First-principles data

orthorhombic lanthanum iron oxide (LaFeO₃) [Imma] (under biaxial strain of +0.8% in the (001) plane) was studied in GGA-PBEsol, where its theoretical E_gap equals 0.0 eV. hexagonal Zr₂Pt₂GaAl [P6̄m2] was studied in HSE, where its theoretical E_gap equals 0.0 eV. In4Al3P4As3 [R3m] (at 1 GPa) was studied in TASK, where its theoretical E_gap equals 2.0 eV. monoclinic RuAsTe [P2₁] was studied in HSE, where its theoretical E_gap equals 1.5 eV. Within v2-sregTM, orthorhombic GeCSi₆ [Cmm2] is found to have a theoretical E_gap of 0.0 eV. Within optPBE-vdW, monoclinic Pt₂TiTeSe₅ [Cm] (remark: doubtful: it relaxed to a cell whose proportions differ from the given one's by over 8%) is found to have a theoretical E_gap of 0.1 eV. K4NaLiB2P4 [Cm] was studied in evGW0@r²SCAN, where its theoretical E_gap equals 3.3 eV. L12 Ni3Sn [Pm-3m] (+2.4% uniaxial strain along [001], other dimensions held) was studied in LDA, where its theoretical E_gap equals 0.0 eV. Experimentally, unstrained Ni3Sn (P63/mmc) has a band gap of 0 eV (metallic, no gap).